Computed values

AM05 predicts that B1 Co2 La1 Sn2 (P4/mmm, #123) (constrained to the LaCo2Ga2B lattice) has a theoretical band gap of 0.0 eV.
Experiment gives GaS (3-layer polytype, R-3m) a band gap of 2.55 eV (film, room-temperature photoluminescence). r2SCAN+D3(BJ) gives gallium(II) sulfide (R-3m, #166) ([1-100], [0001] shear strain component = +2.25%) a theoretical band gap of 2.0 eV.
PBEsol gives ordered Mg0.25Hg0.25Zn0.5S (P3m1, #156) a theoretical band gap of 1.0 eV.
LDA gives Ba2 Br1 H3 (P-3m1, #164) a theoretical band gap of 2.1 eV.
WC predicts that Fe5 Ga1 (Cmmm, #65) ((001) plane strained biaxially by -1.6%) has a theoretical band gap of 0.0 eV.
OFR2 gives L12 TiPd3 ((111) in-plane biaxial strain of +1.5%, no out-of-plane cell relaxation) a theoretical band gap of 0.0 eV.
Measurements on unstrained SiC (4H, P63mc) find a band gap of 3.2 eV (indirect). MN12-SX gives 4H-silicon carbide ((10-10) plane strained biaxially by +3%) a theoretical band gap of 2.9 eV.
r2SCANh predicts that Cd1 F6 K1 Sc1 (P312, #149) has a theoretical band gap of 7.0 eV.
vdW-DF3-opt1 gives Au2 Pt1 (P-3m1, #164) a theoretical band gap of 0.0 eV.
HSE12 predicts that ordered PTeSe0.5S0.5 (P-1, #2) has a theoretical band gap of 1.1 eV.
BEEF-vdW predicts that Ba1 Ca1 Cs2 Se4 Zn1 (Cm, #8) has a theoretical band gap of 1.5 eV.
LDA gives Cd2 S3 Zn1 (P-3m1, #164) a theoretical band gap of 0.0 eV.
HSE06 predicts that ordered ZnGa0.5Al0.5 (C2/m, #12) (4 GPa) has a theoretical band gap of 0.0 eV.
HSE06 gives Cd1 Mg2 Te3 (Cmc21, #36) a theoretical band gap of 2.7 eV.
Measurements on unstrained Pt1 Sc1 (CsCl type, Pm-3m) find a band gap of 0 eV (a metal, no gap). PBEsol predicts that Pt1 Sc1 (Pm-3m, #221) (constrained to the ScNi lattice) has a theoretical band gap of 0.0 eV.
r2SCAN+rVV10 predicts that NiMoO3 (R-3) (-2% biaxial strain in the (0001) plane) has a theoretical band gap of 0.0 eV.
TPSS predicts that Ag1 As1 Y1 (P63/mmc, #194) has a theoretical band gap of 0.0 eV.
r2SCAN gives Al5P2AsN2 (I-4m2) (at 3 GPa) a theoretical band gap of 1.5 eV.
HSE06 gives Al3 B1 N1 P3 (Cm, #8) a theoretical band gap of 0.9 eV.
DD-r2SCANH predicts that MgHgSe2 (P21/m) has a theoretical band gap of 1.6 eV.
HSE06 gives Ta2Ti2GeSi (P4mm) (on the lattice of Ta2V2GeSi) a theoretical band gap of 0.0 eV.
HSE06 gives MgHfF6 (Fm-3m) a theoretical band gap of 9.7 eV.
HSE06 gives Ru1 Zn1 Zr2 (P4/mmm, #123) (constrained to the Ti2RuZn lattice) a theoretical band gap of 0.0 eV.
TASK gives Hf1 S5 Se3 Sn3 (R3m, #160) a theoretical band gap of 1.1 eV.